ordered GeSe₀.₂₅Te₀.₇₅ [Pm, #6] (at 2 GPa) was studied in DFT (r2SCAN), where its mean atomic volume equals 25.6 Å^3/atom.
Within HSE12s, YCuO3 [R-3c] (+1.6% biaxial strain in the (0001) plane) is found to have a mean atomic volume of 10.6 Å^3/atom.
Within DFT (LDA), C32H34N2O2S2 [P-1] (at 3 GPa) is found to have a mean atomic volume of 7.3 Å^3/atom. Experiment gives C32H34N2O2S2 (P-1) at ambient pressure a volume of 9.44 Å³/atom (173 K, diffraction).
Within PET-MAD-S 1.6 (machine-learned potential), Rh₂Pt₃Cu₂ intermetallic [R3m, #160] (at 16 GPa) is found to have a mean atomic volume of 13.1 Å^3/atom.